Simulation summary

We ran DFT (r2SCAN) on SrCuPtSn2 (I-4m2) and found that its mass density is 8.321 g/cm^3, its mean nearest-neighbor separation is 2.822 Å, its cell length a is 4.617 Å, its c is 10.93 Å and its mean distance d_avg of the 5 nearest atoms from the Sn site is 2.693 Å.
We ran hybrid DFT (HSE06) on Rb4Se3S (P3m1) and found that its mass density is 3.314 g/cm^3, its mean nearest-neighbor separation is 2.914 Å, its cell length a is 5.491 Å, its c is 11.72 Å and its mean distance d_avg of the 6 nearest atoms from the Rb site is 3.503 Å.
We ran DFT (r2SCAN) on Zr2TaNbGe2 (P-4m2) and found that its mass density is 8.922 g/cm^3, its mean nearest-neighbor separation is 2.770 Å, its cell length a is 3.851 Å, its c is 7.550 Å and its mean distance d_avg of the 5 nearest atoms from the Zr site is 2.827 Å.
When MgHfGa6 (P4/mmm) is calculated with DFT (r2SCAN), the mass density is 7.575 g/cm^3, the mean nearest-neighbor separation is 2.865 Å, the cell length a is 5.833 Å, the c is 4.002 Å and the mean distance d_avg of the 12 nearest atoms from the Hf site is 2.899 Å.
We ran DFT-PBEsol on SrO2 (Cmcm) and found that its mass density is 3.889 g/cm^3, its mean nearest-neighbor separation is 1.817 Å, its cell length a is 5.158 Å, its cell length b is 8.150 Å, its c is 4.859 Å and its mean distance d_avg of the 8 nearest atoms from the Sr site is 2.525 Å. In the lab, SrO2 (tetragonal, I4/mmm) shows a density of 4.78 g/cm³ (298 K).
We ran DFT (r2SCAN) on As2O3 (arsenic(III) oxide) (P31c) and found that its mass density is 4.256 g/cm^3, its mean nearest-neighbor separation is 1.798 Å, its cell length a is 7.963 Å, its c is 5.623 Å and its avg. 1NN shell distance (As site) is 2.171 Å. Experimentally, As2O3 (amorphous) has a density of 3738 kg/m³ (298 K).
We ran DFT (r2SCAN) on YHfB4 (P6/mmm) and found that its mass density is 7.877 g/cm^3, its mean nearest-neighbor separation is 2.103 Å, its cell length a is 3.199 Å, its c is 7.387 Å and its mean distance d_avg of the 12 nearest atoms from the Hf site is 2.518 Å.
We ran hybrid DFT (HSE06) on Lu2S2Se (Immm) and found that its mass density is 6.289 g/cm^3, its mean nearest-neighbor separation is 2.699 Å, its cell length a is 3.941 Å, its cell length b is 5.288 Å, its c is 12.49 Å and its mean distance d_avg of the 6 nearest atoms from the Lu site is 2.721 Å.
When Re3Se4Te2 (P-3m1) is calculated with r2SCAN+rVV10, the mass density is 9.689 g/cm^3, the mean nearest-neighbor separation is 2.566 Å, the cell length a is 3.270 Å, the c is 20.91 Å and the mean distance d_avg of the 6 nearest atoms from the Re site is 2.599 Å.
When ZrTi2Co6Ge3 (Immm) is calculated with DFT (r2SCAN), the mass density is 8.235 g/cm^3, the mean nearest-neighbor separation is 2.501 Å, the cell length a is 4.154 Å, the cell length b is 5.899 Å, the c is 12.48 Å and the mean Ti–neighbor distance (8 nearest neighbors) is 2.522 Å.
When HfZrTa2Ge2 (I4mm) is calculated with DFT (r2SCAN), the mass density is 11.67 g/cm^3, the mean nearest-neighbor separation is 2.768 Å, the cell length a is 3.864 Å, the c is 14.81 Å and the mean distance d_avg of the 8 nearest atoms from the Ta site is 2.755 Å.
When half-Heusler ScPtSb is calculated with DFT-PBEsol, the mass density is 9.552 g/cm^3, the mean nearest-neighbor separation is 2.734 Å, the cell length a is 6.313 Å and the mean distance d_avg of the 4 nearest atoms from the Sc site is 2.734 Å. Experiment gives it a = 6.312 Å (powder).
We ran DFT (r2SCAN) on NaLiZnSnSe4 (Pc) and found that its mass density is 4.067 g/cm^3, its mean nearest-neighbor separation is 2.519 Å, its cell length a is 6.854 Å, its cell length b is 7.220 Å, its c is 11.10 Å and its angle β between the conventional lattice vectors a and c is 128.0 deg.
When PbO (lead(II) oxide) (Fm-3m) is calculated with DFT (r2SCAN), the mass density is 10.44 g/cm^3, the mean nearest-neighbor separation is 2.608 Å, the cell length a is 5.217 Å and the mean distance d_avg of the 6 nearest atoms from the Pb site is 2.608 Å. In experiments on PbO (litharge, P4/nmm), the density is 9.334 g/cm³ (300 K, X-ray cell volume).
When BaY4Ca (P4/mmm) is calculated with DFT-PBEsol, the mass density is 4.191 g/cm^3, the mean nearest-neighbor separation is 3.509 Å, the cell length a is 3.650 Å, the c is 15.86 Å and the mean distance d_avg of the 14 nearest atoms from the Y site is 3.849 Å.
We ran DFT (r2SCAN) on SrTi2N3 (Immm) and found that its mass density is 4.982 g/cm^3, its mean nearest-neighbor separation is 2.104 Å, its cell length a is 3.455 Å, its cell length b is 4.188 Å, its c is 10.38 Å and its mean distance d_avg of the 8 nearest atoms from the Sr site is 2.749 Å.
We ran DFT (r2SCAN) on ZrAuMg4 (P6/mmm) and found that its mass density is 5.359 g/cm^3, its mean nearest-neighbor separation is 2.845 Å, its cell length a is 4.806 Å, its c is 5.970 Å and its mean distance d_avg of the 3 nearest atoms from the Mg site is 2.775 Å.
When In2Al2S2TeSe (Pm) is calculated with DFT-PBEsol, the mass density is 4.806 g/cm^3, the mean nearest-neighbor separation is 2.433 Å, the cell length a is 4.536 Å, the cell length b is 3.977 Å, the c is 10.62 Å and the angle β between the conventional lattice vectors a and c is 90.50 deg.
We ran DFT (r2SCAN) on Heusler HfNi2Ga and found that its mass density is 11.11 g/cm^3, its mean nearest-neighbor separation is 2.608 Å, its cell length a is 6.024 Å and its mean distance d_avg of the 8 nearest atoms from the Hf site is 2.608 Å. In experiments on HfNi2Ga (Fm-3m), a = 6.045 Å (diffraction).
We ran hybrid DFT (HSE06) on ScYSe3 (P21/m) and found that its mass density is 4.555 g/cm^3, its mean nearest-neighbor separation is 2.700 Å, its cell length a is 6.732 Å, its cell length b is 3.997 Å, its c is 10.21 Å and its angle β between the conventional lattice vectors a and c is 100.2 deg.
When CsCl-type cobalt monosilicide (uniaxially strained by -0.5% along [001]) is calculated with DFT-PBEsol, the mass density is 6.918 g/cm^3, the mean nearest-neighbor separation is 2.385 Å, the shortest bond length from Si to its first coordination sphere is 2.385 Å, the first-shell Si bond distance (max.) is 2.385 Å and the average lateral strain is 0.277 %. Experiment gives unstrained CoSi (cubic, P213) a density of 6.6 g/cm³.
We ran DFT (r2SCAN) on Ga2Al2P3As (P3m1) and found that its mass density is 3.570 g/cm^3, its mean nearest-neighbor separation is 2.380 Å, its cell length a is 3.891 Å, its c is 12.82 Å and its mean distance d_avg of the 4 nearest atoms from the As site is 2.428 Å.
When Fe3Ni3Sb2As (P-6) is calculated with DFT (r2SCAN) (remark: not the ground state), the mass density is 8.252 g/cm^3, the mean nearest-neighbor separation is 2.411 Å, the cell length a is 6.179 Å, the c is 4.029 Å, the mean As–neighbor distance (9 nearest neighbors) is 2.439 Å and the mean Sb–neighbor distance (9 nearest neighbors) is 2.691 Å.
When D03 Fe3Ga (Fm-3m) is calculated with DFT-PBEsol (remark: doubtful), the mass density is 8.663 g/cm^3, the mean nearest-neighbor separation is 2.454 Å, the cell length a is 5.666 Å and the mean distance d_avg of the 8 nearest atoms from the Fe site is 2.454 Å. Experiment gives Fe3Ga (Fm-3m) a = 5.812 Å.